Calculated properties

## CuGa4InO8 (space group F-43m, no. 216), neutral vacant O site (VO) (next to 3 Ga and 1 In), 28-site supercell
r2SCAN+rVV10 results
mean density of states in a window of roughly ±0.4 eV centred on EF: 0.364 states/eV per atom
net μ_spin per cell: 0.000 Bohr magnetons
largest local spin magnetic moment μ_spin: 0.000 Bohr magnetons

## Mo13V2 (space group P-1, no. 2), (001) face, thickness t = 12.7 Å
r2SCAN+SOC results
remark: doubtful: it includes the strain energy of another functional's geometry
surface formation energy: 3.5 J/m2

## Cl4LiTl (space group C2/m, no. 12), 2D form, 3-layer
TASK results
E_vac − E_CBM: 5.4 eV

## InPt2Y (space group P21/m, no. 11)
PBEsol results
shear modulus (VRH average): 35.32 GPa
Hill-averaged Young's modulus: 97.17 GPa
Poisson's ratio (Hill): 0.376
speed of sound (longitudinal, polycrystalline): 3.759 km s⁻¹
aggregate shear-wave velocity VS: 1.679 km s⁻¹
θD^el: 208.9 K

## Au4YZn3 (space group R-3m, no. 166), (10-10) face, thickness t = 5.1 Å
r2SCAN results
remark: doubtful: it includes the strain energy of another functional's geometry
surface formation energy: 0.9 J/m2

## Sr2PtZn (space group P21/m)
N12 results
remark: doubtful: it includes the strain energy of another functional's geometry
heat of formation: -0.4 eV/atom

## AgAs3Ge2 (space group Cc, no. 9), (010) face, thickness t = 6.1 Å
PBEsol results
electron work function: 4.8 eV

## ZrS3 (space group P21/m)
HSE06+D3 results
cell length a: 5.124 Å
unit-cell parameter b: 3.620 Å
cell length c: 9.160 Å
density ρ: 3.688 g cm⁻³
mean nearest-neighbour distance: 2.321 Å
∠(a, c) of the conventional cell: 96.67 deg
experiment: a = 5.134, b = 3.636, c = 9.003 Å (powder XRD, on the paper's own axes), density 3.66 g/cm³ (monoclinic, 298 K)

## CoNiRu2 (space group P-6m2, no. 187), (11-20) face, thickness t = 6.5 Å
PBEsol results
mean nearest-neighbour distance: 2.443 Å
film thickness measured between the outermost atomic centers: 5.073 Å
minimum distance between any two atoms: 2.400 Å

## Co3Zn (space group P4/mmm, no. 123), (110) face, thickness t = 8.9 Å
r2SCAN results
surface formation energy: 2.0 J/m2

## Ni3AuSn6 (space group R-3m), (11-20) surface, 4.3 Å film
r2SCAN+rVV10 results
surface formation energy: 1.0 J/m2

## AlIrRu3Ta3 (space group I4mm, no. 107)
optB86b-vdW results
remark: doubtful: it includes the strain energy of another functional's geometry
alloy formation enthalpy from the P4/mmm parent compounds Ta3Ru4Al and Ta3Ir4Al: 30.81 meV atom⁻¹